Simulation summary

Q: What does vdW-DF-cx give for Sc2VPO8 in P2/c (2/2 SL)?
A: The computed VBM–CBM gap is 2.98 eV.
When ScV0.5P0.5O4 (alloy, I41/amd) is measured, the band gap is 3.46 eV (295 K, diffuse reflectance).

Q: What does SG4 give for LuNiAl2 in Cmcm?
A: The computed VBM–CBM gap is 0.00 eV.

Task: estimate the HSE06 result for Mg2TiGeO6 in C2/m (1/1 SL).
Answer: computed VBM–CBM gap 3.91 eV

Task: estimate the HSE06+D3 result for a sheet of Sc2Se3 (two layers, parallel, Se over Se).
Answer: computed VBM–CBM gap 2.29 eV

Task: estimate the HSE06 result for V2B3 in Cmcm.
Answer: computed VBM–CBM gap 0.00 eV

Q: What does HISS give for Zr2TiSnS2Se6 in Cm (2 + 2 superlattice)?
A: The computed VBM–CBM gap is 0.71 eV.

Task: estimate the optB88-vdW result for NbSeS in C2/m.
Answer: computed VBM–CBM gap 0.00 eV

Task: estimate the HSE06+D3(BJ) result for SnPtSSe3 in Cm.
Answer: computed VBM–CBM gap 1.19 eV

Q: What does r²SCAN give for Au8CuAgIn2 in Pmma (2/2 SL)?
A: The computed VBM–CBM gap is 0.00 eV.

Q: What does r²SCAN give for Pt4CoNi in P4/nmm (2/2 SL)?
A: The computed VBM–CBM gap is 0.00 eV.

Task: estimate the HSE06 result for Ca4Zn2Al in R-3m.
Answer: computed VBM–CBM gap 0.00 eV

Q: What does HSE06 give for MgZnS2 in P3m1 (1/1 SL)?
A: The computed VBM–CBM gap is 3.62 eV.

Task: estimate the r2SCAN-L result for ZrTiTe2 in P-6m2 (1/1 SL).
Answer: computed VBM–CBM gap 0.00 eV

Task: estimate the HISS result for zircon-type gadolinium vanadate.
Answer: computed VBM–CBM gap 5.16 eV

Q: What does r2SCAN+D3(BJ) give for Zr4S4Se3Te in P3m1?
A: The computed VBM–CBM gap is 0.00 eV.

Task: estimate the LDA result for TaTiSi4 in F222 (1 + 1 superlattice).
Answer: computed VBM–CBM gap 0.00 eV

Task: estimate the PBEsol result for Hf2Al3 in Fdd2.
Answer: computed VBM–CBM gap 0.00 eV

Q: What does PBEsol+DMFT give for TaNbS4 in P-6m2 (1/1 SL)?
A: The computed VBM–CBM gap is 0.00 eV.

Task: estimate the BLYP result for HfGeN2O in I4mm.
Answer: computed VBM–CBM gap 0.00 eV

Task: estimate the WC result for Ir2SnGe in P-6m2 (1 + 1 superlattice).
Answer: computed VBM–CBM gap 0.00 eV

Task: estimate the HSE12s+SOC result for Hf2Ti2In2AlGa in Pmm2 (2/2 SL).
Answer: computed VBM–CBM gap 0.00 eV

Task: estimate the HSE06 result for NbPd4 in I4/m.
Answer: computed VBM–CBM gap 0.00 eV

Q: What does LDA give for Heusler NbCo2Al in Fm-3m?
A: The computed VBM–CBM gap is 0.00 eV.

Task: estimate the HISS result for a 2D slab of chromium sulfide chloride (parallel bilayer, Cl-on-Cr stacking).
Answer: computed VBM–CBM gap 2.79 eV